crystal, symmetry, system, functional, remark, result, observed
Hg2CdTeSe2, "Cmc21, no. 36", -, HSE06, -, calculated least direct gap 0.46 eV, -
PbBi2Se4, "R-3m, no. 166", -, r2SCAN+rVV10, -, shear modulus 22 GPa; Young's modulus 56 GPa, -
Sm(OH)3, "P63/m, no. 176", -, r2SCAN+rVV10, -, formation energy -2.14 eV/atom, formation enthalpy -1292 kJ/mol (298.15 K)
(100) Na2C2O4 surface, "P21/c, no. 14", -, r2SCAN+rVV10, -, surface energy 0.45 J/m2, -
CuMg3O4, "Pm-3m, no. 221", -, r2SCAN, -, density 4.50 g/cm³; energy above competing phases 30 meV/atom; cohesive energy 4.94 eV/atom, -
(11-23) Pd2InGa surface, "P63/mmc, no. 194", -, r2SCAN, -, work function 4.29 eV, -
Ni2GeO4, "Fd-3m, no. 227", "temperature: 300, grain: 50, mass of: O, mass: 4.0", "Boltzmann equation in r2SCAN+U, with O's mass set to 4", without scattering by spins, "lattice thermal conductivity along b at 300 K by the Boltzmann equation in r2SCAN+U, with one element's mass changed 65.96 W/(m K); lattice thermal conductivity along c at 300 K by the Boltzmann equation in r2SCAN+U, with one element's mass changed 65.96 W/(m K); mean lattice thermal conductivity in grains of 50 nm at 300 K by the Boltzmann equation in r2SCAN+U, with one element's mass changed 17.25 W/(m K)", -
Fe3Co4Si, "R-3m, no. 166", -, r2SCAN, -, ratio of the second-greatest to the greatest of the three principal plasma energies 1; share of sunlight that a flat surface absorbs 41 %; transmittance of daylight through a film 200 nm thick 0.00 %; plasmonic quality −ε1/ε2 at 555 nm 0.00; reflectance at 555 nm 53 %; contrast of the reflectance between polarisations at 555 nm 4 points, -
CuSn2, "Fm-3m, no. 225", -, "the bands' velocities (r2SCAN, with PBEsol's spin-orbit correction)", -, "plasma energy in r2SCAN, with any correction for spin-orbit coupling 8.59 eV", -
Sr2AmZrO6, P4/mmm, -, r2SCAN, -, formation energy -3.21 eV/atom, -
RaY2NiO5, "Immm, no. 71", -, HSE06, without scattering by spins, lattice thermal conductivity along a at 300 K by the Boltzmann equation in HSE06 4.05 W/(m K); lattice thermal conductivity along b at 300 K by the Boltzmann equation in HSE06 3.44 W/(m K); lattice thermal conductivity along c at 300 K by the Boltzmann equation in HSE06 2.69 W/(m K); mean lattice thermal conductivity with one isotope of each element at 300 K by the Boltzmann equation in HSE06 3.40 W/(m K); lattice thermal conductivity in its best direction at 300 K by the Boltzmann equation in HSE06 4.05 W/(m K), -
(10-2) KVO2(SO4)·H2O surface, "P21/c, no. 14", -, r2SCAN, -, ionization potential 7.13 eV, -
(210) Cs2NaBiBr6 surface, "Fm-3m, no. 225", -, r2SCAN+rVV10, -, surface energy 0.25 J/m2, -
MgAg3Sn, Cmcm, -, r2SCAN, -, "spin polarisation of the current, negative for the minority spin 0.00 %; lowest plasma frequency of any direction 5.67 eV; highest plasma frequency of any direction 6.30 eV; resistivity times mean free path 14.2 10⁻¹⁶ Ω m²; resistivity times mean free path, along the best axis 13.2 10⁻¹⁶ Ω m²; resistivity times mean free path, along the worst axis 15.9 10⁻¹⁶ Ω m²", -
Ca2ZrO4, "Pbam, no. 55", -, "r2SCAN, at 300 K with vibrations", -, volume at 300 K with vibrations by r2SCAN 13.41 Å³ per atom, -
NiTeO4, "P21/c, no. 14", -, HSE06, -, calculated band gap 2.56 eV, -
Ni4(PO4)3, I-42d, -, r2SCAN+U, the magnetic order is undecided, largest atomic moment 1.70 μB; magnetisation 0.42 T; size of the spin polarisation at Fermi level 100 %; lead of parallel spins over the best other order 2 meV per magnetic atom, -
BaPb(BO3)2, "R-3, no. 148", -, r2SCANh, -, calculated least direct gap 4.00 eV; density 5.65 g/cm³; energy above competing phases -3 meV/atom, -
MnP-type NiGe, -, -, r2SCAN, -, volume 13.3 Å³/atom, volume 13.40 Å³/atom (diffraction)
Bi2MgMnO6, "P21/c, no. 14", "temperature: 300, grain: 50", r2SCAN+U, without scattering by spins, lattice thermal conductivity in its best direction at 300 K by the Boltzmann equation in r2SCAN+U 1.87 W/(m K); mean lattice thermal conductivity with one isotope of each element at 300 K by the Boltzmann equation in r2SCAN+U 1.65 W/(m K); lattice thermal conductivity along a at 300 K by the Boltzmann equation in r2SCAN+U 1.85 W/(m K); lattice thermal conductivity along b at 300 K by the Boltzmann equation in r2SCAN+U 1.45 W/(m K); lattice thermal conductivity along c at 300 K by the Boltzmann equation in r2SCAN+U 1.71 W/(m K), -
(010) Sc7Ni2Te2 surface, "Imm2, no. 44", -, r2SCAN, -, work function 3.75 eV, -
Tb(SH)S, "P21/m, no. 11", -, r2SCAN, -, shear modulus 16 GPa; Young's modulus 45 GPa, -
hexagonal La2O2S, -, -, BSE on r2SCAN, -, linear dichroism of the O K edge 1.19 Mb; depth of the O K edge's first peak under the conduction band by the Bethe-Salpeter equation 0.8 eV, -
Sb2TeI, "R-3m, no. 166", -, r2SCAN+rVV10, -, lattice thermal conductivity along a at 300 K by the Boltzmann equation in r2SCAN 3.38 W/(m K); lattice thermal conductivity along b at 300 K by the Boltzmann equation in r2SCAN 3.38 W/(m K); lattice thermal conductivity along c at 300 K by the Boltzmann equation in r2SCAN 0.35 W/(m K); free path beyond which half of the heat is carried at 300 K by the Boltzmann equation in r2SCAN 17.0 nm; mean lattice thermal conductivity with one isotope of each element at 300 K by the Boltzmann equation in r2SCAN 2.39 W/(m K); share of the heat-carrying phonons' scattering that is by four-phonon collisions at 300 K by the Boltzmann equation in r2SCAN 14.2 %, -
Mg4TeSe3, "R3m, no. 160", -, "AMSET without the carriers' screening of phonons (r2SCAN's bands fitted to HSE06's, with spin-orbit coupling)", -, mobility of electrons at 900 K by AMSET 37 cm²/(V s); peak power factor with electrons at 900 K by AMSET 3.9 μW/(cm K²); Seebeck coefficient with 10¹⁹ electrons per cm³ at 900 K by AMSET -245 μV/K; peak figure of merit with electrons at 900 K for an assumed lattice 0.28; mobility of electrons at 900 K by AMSET along the second-best axis 38 cm²/(V s); rate at which polar phonons scatter electrons in the pure crystal at 900 K 191.4 per ps, -
CaZrTeO6, "P312, no. 149", -, r2SCAN, -, density 4.78 g/cm³; energy above competing phases 49 meV/atom; cohesive energy 5.52 eV/atom, -
(101) ZnIn2SnAs4 surface, "I-42m, no. 121", -, r2SCAN, -, surface energy 0.69 J/m2, -
lepidocrocite (FeO2H), Cmcm, (130) surface, r2SCAN+U, perhaps lowered by a distortion, surface energy 0.61 J/m2, "FeO2H (lepidocrocite (γ), Cmcm): mean surface energy 0.62 J/m² (surface enthalpy, unhydrated surface)"
AgHgSBr, "Pmma, no. 51", -, r2SCAN, -, electronic permittivity by r2SCAN 5.46, -
double perovskite Ba2MnWO6, "Fm-3m, no. 225", -, r2SCAN, -, density 7.32 g/cm³; energy above competing phases -53 meV/atom; cohesive energy 6.03 eV/atom, -
Cu2CoTeO6, "Ibca, no. 73", -, r2SCAN+U+rVV10, -, formation energy -1.08 eV/atom, -
high-pressure orthorhombic FeP4, -, -, r2SCAN+rVV10, -, volume 14.0 Å³/atom, volume 14.13 Å³/atom (diffraction)